BaCaSi4 (#20), ε_biax = +2.25% in the (010) plane, all other strains zero | PBEsol | density of states within about 0.4 eV of the Fermi level: 0.246 states/eV per atom | energy relative to the unstrained cell: 9.857 meV/atom | mean in-plane stress, positive in tension: 2.951 GPa
NiMo (#123) | PET-OMat-S (machine-learned potential) | lowest optical phonon at the zone centre (negative if imaginary): 176.2 cm⁻¹
bcc Fe | PBEsol | elastic Debye temperature: 521.8 K [experimental value: Debye temperature 467 K (α, bcc)]
wurtzite GaN, ε_biax = +3.6% in the (11-20) plane, all other strains zero | PET-OMat-S (machine-learned potential) | energy relative to the unstrained cell: 36.70 meV/atom | mean in-plane stress, positive in tension: 12.69 GPa
Mg4Ni3 (#12), (001) biaxial strain, ε = -1.5% | MACE-MPA-0 (machine-learned potential) | energy relative to the unstrained cell: 1.286 meV/atom | mean in-plane stress, positive in tension: -0.797 GPa
ZnS (P63/mmc) | PBE | volume: 16.8 Å³ per atom [experimental value: ZnS (8-layer polytype, P63mc): volume 19.71 Å³/atom (diffraction)]
Ba2TiNbO6 (#123), (001) biaxial strain, ε = +2% | PBE | volume: 13.9 Å³ per atom
CrPt2CoO4 (C2/m), -1.5% biaxial strain in the (001) plane | PBEsol | longest distance from O to its first shell of neighbours: 1.979 Å | strain normal to the (001) plane: 1.777 %
FeMn3 (#47) | PET-OMat-S (machine-learned potential) | volume: 11.2 Å³ per atom
TiNbSi4 (#51), ε_biax = -4.5% in the (001) plane, all other strains zero | revPBE | density of states within about 0.4 eV of the Fermi level: 0.328 states/eV per atom
GaY2BBi4 (P3m1) | PBE | density: 6.540 g/cm³ | mean distance to the nearest neighbour: 2.750 Å | lattice constant a: 4.439 Å | lattice constant c: 16.28 Å | mean distance from the Y site to its 4 nearest neighbours: 3.025 Å
MgMnZnN3 (#9) | PBEsol | net moment: 0.32 μB per atom
Mg2CdHg2Te5 (#119) | B3LYP | theoretical smallest direct gap: 1.640 eV
FeSi (#194), NiAs-type input structure | SevenNet-l3i5 (machine-learned potential) | shear modulus (Hill average): 82.22 GPa | Young's modulus (Hill average): 219.9 GPa | energy relative to the P213 structure: 145.9 meV/atom [experimental value: FeSi (P213): shear modulus 116.5 GPa (ultrasonic interferometry with synchrotron X-rays), Young's modulus 312 GPa (polycrystal, 273 K, flexural resonance)]
MgSnN2 (#156), (11-20) biaxial strain, ε = -1.6% | PBE | strain normal to the (11-20) plane: 1.245 %
HfTaMoC3 (#164), P-3m1 ordered phase, 0% dissimilar pairs | MACE-MPA-0 (machine-learned potential) | volume: 11.4 Å³ per atom
TaAs2 (#180) | PBEsol | volume: 16.4 Å³ per atom
ZrSe2 (#137) | HSE06@PBE | theoretical smallest direct gap: 1.449 eV [experimental value: ZrSe2 (P-3m1): smallest direct gap 1.61 eV]
3R-CuAlO2 | PBEsol | volume: 9.9 Å³ per atom [experimental value: volume 10.04 Å³/atom (diffraction)]
CaPbC2O6 (R-3) | MACE-MPA-0 (machine-learned potential) | lowest optical phonon at the zone centre (negative if imaginary): 45.23 cm⁻¹
LaYScAlO6 (#82) | PBE | hole mass (harmonic mean over directions): 1.115 m_e
rock salt HgTe | PBE+SOC | density of states within about 0.2 eV of the Fermi level: 0.546 states/eV per atom | mean Fermi velocity: 6.914 10⁵ m/s
Mg6Zn2BN (#123) | PBE | density: 2.870 g/cm³ | mean distance to the nearest neighbour: 2.360 Å | lattice constant a: 4.447 Å | lattice constant c: 8.818 Å | mean distance from the Mg site to its 2 nearest neighbours: 2.217 Å
Fe3CoB4 (#6), uniaxially strained by -2% along [001] | PBE | lattice constant a: 3.987 Å | lattice constant b: 2.997 Å | lattice constant c: 5.262 Å | density: 7.124 g/cm³ | mean distance to the nearest neighbour: 1.962 Å | shortest distance from B to its first shell of neighbours: 1.809 Å
RhPt2Ni (#156) | PBEsol | volume: 13.8 Å³ per atom
CoAuGeSi (#31) | rev-vdW-DF2 | theoretical band gap: 0.00 eV
Sr2AsF (#123), (001) biaxial strain, ε = -2% | LDA | lowest optical phonon at the zone centre (negative if imaginary): -33.33 cm⁻¹
Y2GeSiO7 (#8), ε = +1.5% along [001], all other strain components zero | vdW-DF-cx (remark: doubtful) | hole mass (harmonic mean over directions): 3.443 m_e
Ga3AlN3Sb (#156) | MACE-MPA-0 (machine-learned potential) | shear modulus (Hill average): 31.33 GPa | Young's modulus (Hill average): 82.06 GPa | elastic constant C11: 180.6 GPa | elastic constant C12: 76.86 GPa | elastic constant C13: 10.40 GPa | elastic constant C33: 123.2 GPa
LuNbO4 (#115) | MACE-MPA-0+D3(BJ) (machine-learned potential) | volume: 11.1 Å³ per atom
Ti4S2Se3Te3 (#156) | r2SCAN+rVV10 | volume: 23.8 Å³ per atom
cubic SrRuO3 (#221), under 5 GPa pressure | PBEsol | net moment: 0.27 μB per atom [experimental value: SrRuO3 (GdFeO3-type orthorhombic perovskite, Pnma) at ambient pressure: saturation moment per atom 0.32 μB (approximate)]